Task: estimate the DFT-PBEsol result for tetragonal Ca2PbSnO6 (calcium lead tin oxide) (I4/m).
Answer: theoretical density 6.273 g/cm^3, mean NN distance 2.140 Å, cell parameter a 5.656 Å, c 8.309 Å and average distance from the Sn site to its 6 nearest neighbors 2.050 Å

Task: estimate the DFT-PBEsol result for cubic NaH (sodium hydride) (Fm-3m) (-2.25% biaxial strain parallel to (001)).
Answer: theoretical density 1.496 g/cm^3, mean NN distance 2.343 Å, minimum first-shell coordination distance d_min of Na 2.343 Å, d_max from Na to its first coordination shell 2.426 Å and ε⊥ (normal to the (001) plane) 1.194 %
Measurements on unstrained NaH (Fm-3m) find a density of 1.39 g/cm³ (298 K).

Task: estimate the DFT-PBE result for orthorhombic K2NaInAs2 (potassium sodium indium arsenide) (Ibam).
Answer: theoretical density 3.343 g/cm^3, mean NN distance 3.033 Å, cell parameter a 6.826 Å, b-axis length 15.52 Å, c 6.860 Å and average distance from the In site to its 4 nearest neighbors 2.764 Å
In the lab, it shows a = 6.771, b = 15.288, c = 6.783 Å (diffraction, on the paper's own axes). In the lab, K2NaInAs2 (orthorhombic) shows a density of 3.461 g/cm³ (calculated from X-ray cell).

Q: What does DFT-PBE give for monoclinic SiGe3O8 (C2/m)?
A: The theoretical density is 5.540 g/cm^3, the mean NN distance is 1.847 Å, the cell parameter a is 8.837 Å, the b-axis length is 5.722 Å, the c is 4.434 Å and the lattice parameter β (conventional cell) is 90.15 degrees.

Task: estimate the DFT-PBE result for monoclinic YInB2N4 (Cm) (external pressure of 10 GPa).
Answer: theoretical density 5.676 g/cm^3, mean NN distance 1.665 Å, minimum first-shell coordination distance d_min of N 1.393 Å, d_max from N to its first coordination shell 2.217 Å and dilatation ΔV/V -19.88 %

Q: What does DFT-PBEsol give for tetragonal SbFeO3 (P4mm) (remark: not the ground state)?
A: The theoretical density is 5.837 g/cm^3, the cell parameter a is 3.634 Å, the c is 4.861 Å and the average distance from the Fe site to its 6 nearest neighbors is 2.154 Å.

Q: What does DFT-PBE give for rhombohedral AgGaTe2 (silver gallium telluride) (R3m)?
A: The theoretical density is 5.566 g/cm^3, the mean NN distance is 2.682 Å, the cell parameter a is 4.530 Å, the c is 21.79 Å and the average distance from the Ga site to its 4 nearest neighbors is 2.766 Å.
Experimentally, AgGaTe2 (chalcopyrite, I-42d) has a density of 6.05 g/cm³ (X-ray).

Task: estimate the DFT-PBEsol result for triclinic Mg4HfSnSi2N8 (P1).
Answer: theoretical density 4.781 g/cm^3, mean NN distance 1.867 Å, cell parameter a 5.202 Å, b-axis length 5.651 Å, c 6.648 Å and average distance from the Hf site to its 4 nearest neighbors 2.040 Å

Task: estimate the DFT-PBEsol result for tetragonal KBiHf2O6 (potassium bismuth hafnium oxide) (P4/mmm).
Answer: theoretical density 8.465 g/cm^3 and cell parameter a 4.092 Å

Q: What does DFT-PBE give for orthorhombic In3GaNSb3 (Pmm2)?
A: The theoretical density is 5.745 g/cm^3, the mean NN distance is 2.594 Å, the cell parameter a is 4.221 Å, the b-axis length is 4.376 Å, the c is 12.42 Å and the average distance from the N site to its 4 nearest neighbors is 2.315 Å.

Q: What does DFT-PBEsol give for Cu2TlS2 (I4/mmm)?
A: The theoretical density is 7.183 g/cm^3, the mean NN distance is 2.508 Å, the cell parameter a is 3.700 Å, the c is 13.36 Å and the average distance from the S site to its 4 nearest neighbors is 2.320 Å.
Experiment gives it a = 3.777, c = 13.379 Å.

Task: estimate the DFT-PBE result for rhombohedral LuYAl2O6 (lutetium yttrium aluminum oxide) (R32).
Answer: theoretical density 6.734 g/cm^3, mean NN distance 1.964 Å, cell parameter a 5.279 Å, c 12.68 Å and average distance from the Lu site to its 3 nearest neighbors 2.183 Å

Task: estimate the DFT-PBE result for trigonal CdHgZnSe3 (cadmium mercury zinc selenide) (P3m1).
Answer: theoretical density 6.080 g/cm^3, mean NN distance 2.592 Å, cell parameter a 4.283 Å, c 10.58 Å and average distance from the Se site to its 4 nearest neighbors 2.633 Å

Q: What does DFT-PBE give for cubic Sn3SiGe4 (P-43m) (+1.6% biaxial strain parallel to (001))?
A: The theoretical density is 4.964 g/cm^3, the mean NN distance is 2.572 Å, the minimum first-shell coordination distance d_min of Si is 2.504 Å, the d_max from Si to its first coordination shell is 2.504 Å and the ε⊥ (normal to the (001) plane) is -1.337 %.

Q: What does DFT-PBE give for monoclinic Ti2V2Si3Hf (Pm)?
A: The theoretical density is 6.379 g/cm^3, the mean NN distance is 2.540 Å, the cell parameter a is 5.192 Å, the b-axis length is 4.351 Å, the c is 5.316 Å and the lattice parameter β (conventional cell) is 93.78 degrees.

Q: What does DFT-PBE give for B1 YbTe?
A: The theoretical density is 7.802 g/cm^3.

Task: estimate the DFT-PBEsol result for orthorhombic GaNbO4 (gallium niobium oxide) (Cmmm).
Answer: theoretical density 5.762 g/cm^3, mean NN distance 1.975 Å, cell parameter a 6.480 Å, b-axis length 6.690 Å, c 3.013 Å and average distance from the Ga site to its 6 nearest neighbors 1.998 Å

Task: estimate the DFT-PBE result for tetragonal SnGeC14 (P-42m).
Answer: theoretical density 4.866 g/cm^3, mean NN distance 1.684 Å, cell parameter a 3.941 Å, c 7.900 Å and average distance from the C site to its 4 nearest neighbors 1.690 Å

Task: estimate the DFT-PBEsol result for CdSnPBi (R3m).
Answer: theoretical density 6.379 g/cm^3, mean NN distance 2.615 Å, cell parameter a 4.407 Å, c 21.88 Å and average distance from the Bi site to its 4 nearest neighbors 2.949 Å

Q: What does DFT-PBE give for fcc Ti?
A: The theoretical density is 4.590 g/cm^3, the mean NN distance is 2.904 Å, the cell parameter a is 4.107 Å and the average distance from the Ti site to its 12 nearest neighbors is 2.904 Å.
When Ti (fcc, Fm-3m) is measured, a = 4.116 Å (film, nanostructure, nanocrystalline, ECR plasma sputtered on NaCl, X-ray and electron diffraction). When Ti (α, hexagonal close-packed, P63/mmc) is measured, the density is 4.51 g/cm³ (298 K).

Q: What does PBE+D3(BJ) give for 4H-GaSe?
A: The theoretical density is 5.045 g/cm^3, the mean NN distance is 2.460 Å, the cell parameter a is 3.772 Å, the c is 31.79 Å and the minimum distance from Ga to any other atom is 2.444 Å.
Experimentally, it has a = 3.755, c = 31.99 Å (4-layer polytype, crystal structure determination). Experimentally, GaSe (hexagonal) has a density of 5.03 g/cm³ (300 K).

Q: What does DFT-r2SCAN give for tetragonal AuZnH2 (gold zinc hydride) (P4/mmm)?
A: The theoretical density is 8.683 g/cm^3, the mean NN distance is 1.927 Å, the cell parameter a is 3.118 Å, the c is 5.201 Å and the average distance from the Au site to its 8 nearest neighbors is 3.032 Å.

Q: What does DFT-PBEsol give for orthorhombic ZrV intermetallic (Cmmm)?
A: The theoretical density is 6.814 g/cm^3, the mean NN distance is 2.730 Å, the cell parameter a is 3.360 Å, the b-axis length is 4.793 Å, the c is 4.303 Å and the average distance from the V site to its 14 nearest neighbors is 3.016 Å.

Task: estimate the DFT-PBEsol result for orthorhombic MgAl2ZrO6 (magnesium aluminum zirconium oxide) (Pmma) (Pmma atomic arrangement with 33% mixed pairs).
Answer: theoretical density 4.651 g/cm^3, mean NN distance 1.893 Å, cell parameter a 5.121 Å, b-axis length 7.440 Å and c 4.975 Å